Computed values

When LT-TbTiGe is calculated with DFT-PBE, the V/N is 21.3 Å³/atom. As measured, it has a volume of 21.07 Å³/atom (diffraction).
When TlCoCl$_3$ [No. 221] (element: Co) is calculated with r²SCAN+U+V, the average linear-response Hubbard U (r2SCAN) is 6.02 eV and the average metal–ligand intersite Hubbard V from linear response (r2SCAN) is 0.25 eV.
We ran PBEsol+DMFT at 600 K with U = 5.8 eV, paramagnetic on MnMoCl$_6$ [No. 148] (u: 5.8, double counting: following, kelvin: 600) and found that its paramagnetic DMFT band gap is 0.0 eV, its maximum single-axis long-lived local moment of the paramagnetic phase from DMFT is 4.8 μB and its maximum root-mean-square z component of the instantaneous local moment in DMFT is 4.84 μB.
When Li$_3$TcO$_5$ [No. 9] is calculated with DFT-r2SCAN, the net Bader charge of oxygen is -1.08 e.
When YbAs$_2$O$_4$Cl [No. 14] is calculated with DFT-r2SCAN (remark: the magnetic order is undecided), the net magnetic moment μ is 0.00 μ_B/atom.
We ran r²SCAN+rVV10 on KFe2AuTe4 [P2] and found that its density ρ is 5.54 g/cm³, its E$_{hull}$ (compound itself excluded from the hull) is 56 meV atom⁻¹ and its atomization energy per atom is 3.37 eV atom⁻¹.
We ran r²SCAN+rVV10 on K$_2$NiFeO$_4$ [No. 82] and found that its net magnetic moment μ is 0.25 μ_B/atom.
We ran BEEF-vdW on CeSi$_2$ [No. 191] and found that its V/N is 19.8 Å³/atom.
We ran r²SCAN+U on RbNiO$_3$ [No. 194] and found that its calculated band gap is 0.00 eV.
When AuTaO4 [C2/c] is calculated with DFT-r2SCAN, the K$_0$ is 67 GPa.
We ran r²SCAN+U on Co$_3$Sb$_2$O$_6$ [No. 2] (remark: the magnetic order is undecided) and found that its net magnetic moment μ is 0.27 μ_B/atom.
We ran DFT-r2SCAN on CaScSiB$_7$ [No. 26] and found that its V/N is 11.0 Å³/atom.